When GaSe (P63/mmc) is measured, the band gap is 2.09 eV (hexagonal). We ran r²SCAN on β-gallium monoselenide and found that its calculated band gap is 1.35 eV. We ran HSE06@PBE on In2GaAlN4 (P3m1) (P3m1 order with 30% unlike pairs) and found that its calculated band gap is 1.51 eV. We ran HSE06@PBE on Zn4GeSiO8 (I-4) (-0.75% uniaxial strain along [001]) and found that its calculated band gap is 4.28 eV. Experiment gives PbHfO3 (perovskite, Pbam) at ambient pressure a band gap of 3.4 eV (optical measurement). We ran HSE06@PBE on cubic lead hafnium oxide (Pm-3m) (at 2 GPa) and found that its calculated band gap is 3.52 eV. When Pd2CoNi (P-6m2) is calculated with GGA-PBEsol, the calculated band gap is 0.00 eV. When MgGeO2 (P3m1) is calculated with DFT-LDA, the calculated band gap is 0.94 eV. When HfGe2SnO8 (P-4m2) (on the lattice of HfZr2SnO8) is calculated with GGA-PBE (remark: doubtful: the gap is so narrow that the bands may be crossed or inverted), the calculated band gap is 0.10 eV. We ran AM05 on LuFe6Ge3Si3 (P-6m2) (spins ferromagnetic) and found that its calculated band gap is 0.00 eV. We ran GGA-PBEsol on GeSiO4 (C2221) (+1% uniaxial strain along [001]) and found that its calculated band gap is 4.13 eV. Experimentally, LiBiO3 (Pccn) has a band gap of 1.63 eV. We ran PBE0@PBE on lithium bismuthate (C2/m) and found that its calculated band gap is 3.08 eV. We ran rev-vdW-DF2 on Sn2Cd2SeTe3 (Pmm2) and found that its calculated band gap is 0.00 eV. When Ba2HgGa2O6 (R-3m) is calculated with PBE+D3, the calculated band gap is 0.72 eV. Experiment gives NbRu3 (phase not stated) a band gap of 0 eV (a metal, no gap). We ran SCAN on L12 NbRu3 (Pm-3m) and found that its calculated band gap is 0.00 eV. In the lab, Cs2SnCl6 (Fm-3m) shows an optical gap of 4.89 eV (powder, diffuse reflectance). When vacancy-ordered double perovskite cesium chlorostannate (Fm-3m) is calculated with r²SCAN0, the calculated band gap is 4.97 eV. We ran rSCAN on InAl3O6 (Pm) and found that its calculated band gap is 2.36 eV. Experimentally, In2O3 (Ia-3) has a band gap of 2.9 eV (cubic bixbyite, indirect). When bixbyite In2O3 (Ia-3) is calculated with HSE, the calculated band gap is 2.60 eV. When TaW2 (I4/mmm) is calculated with DFT-LDA, the calculated band gap is 0.00 eV. Experimentally, NaI (Fm-3m) has a band gap of 5.9 eV (rock salt, mostly low-temperature values). We ran GGA-PBE on NaI (Fm-3m) and found that its calculated band gap is 3.78 eV. We ran optB88-vdW on AlInGa2O6 (R3) and found that its calculated band gap is 2.77 eV. When BiScSeTe2 (R3m) is calculated with DFT-LDA (remark: doubtful: the gap is so narrow that the bands may be crossed or inverted), the calculated band gap is 0.13 eV. We ran r²SCAN on Hf2ZrSnSe8 (I-42m) and found that its calculated band gap is 0.75 eV. When SnSi4Ge5 (Cm) (+2.4% uniaxial strain along [001]) is calculated with r²SCAN (remark: doubtful: the k-points may have missed a band edge, or a crossing of bands), the calculated band gap is 0.48 eV. We ran GGA-PBEsol on Ge2STe (R-3m) (remark: doubtful: the gap is so narrow that the bands may be crossed or inverted) and found that its calculated band gap is 0.03 eV. When CoFe (phase not stated) is measured, the band gap is 0 eV (metallic, no gap). When CoFe (R-3m) is calculated with r²SCAN, the calculated band gap is 0.00 eV.